Simulation summary

According to r²SCAN+D3(BJ)-ATM+SOC, HfZrMo4 [#216] (at 5 GPa) has a mean density of states in a window of roughly ±0.2 eV centred on EF of 0.497 states/eV per atom. At the PBE level, Sb2AlP2As [#156] shows a theoretical Eg (direct) of 0.692 eV. According to HSE06+D3(BJ), ZrTiO4 (zirconium titanate) [#31] has a theoretical band gap Eg of 4.99 eV. As measured, ZrTiO4 (alloy, Pbcn) has a band gap of 3.65 eV (diffuse reflectance at room temperature). At the PBEsol level, Bi2FeAlO6 [#146] (+2% biaxial strain in the (0001) plane) (remark: not the ground state) shows a mean atomic volume of 12.0 A^3/atom. According to PBEsol, GeSiO4 [#82] (remark: without LO-TO splitting) has a maximum zone-center phonon frequency (no LO-TO splitting) of 992 cm⁻¹. According to LDA, a 2D sheet of HfZrN2Br2 (+3% uniaxial strain in its plane, at right angles to a shortest lattice vector) has an average electron effective mass of 0.62 m_e. According to PET-OMat-S (machine-learned potential), a 2D sheet of NiFePBr (-1.6% uniaxial strain in its plane, at right angles to a shortest lattice vector) (remark: without LO-TO splitting) has a maximum zone-center phonon frequency (no LO-TO splitting) of 372 cm⁻¹. At the PBEsol level, RuCo5 [#38] (+1.5% biaxial strain in the (100) plane) shows a maximum first-shell bond length around cobalt of 2.617 Å and a lattice strain Δd/d0 of the (100) planes of -0.909 %. According to SevenNet-l3i5 (machine-learned potential), CuAu-ordered Ga2SbAs [#115] has an elastic stiffness c44 of 27.72 GPa, a VRH Poisson's ratio of 0.292, a Vickers hardness predicted by an empirical model of 3.528 GPa, a polycrystalline longitudinal sound velocity of 3.895 km/s, a polycrystalline shear wave velocity of 2.111 km/s and a ΘD (elastic) of 234.9 K. According to LDA, LiH (lithium hydride) [#225] (-3% uniaxial strain along [110]) has a mean atomic volume of 7.5 A^3/atom. In experiments on unstrained LiH (Fm-3m), the volume is 8.45 Å³/atom (diffraction). According to HSE06@PBE, Al4PAs2Sb [#25] has a theoretical Eg (direct) of 1.416 eV. At the PBE level, Ba2HgB2O6 [R-3m] shows a mean atomic volume of 14.7 A^3/atom.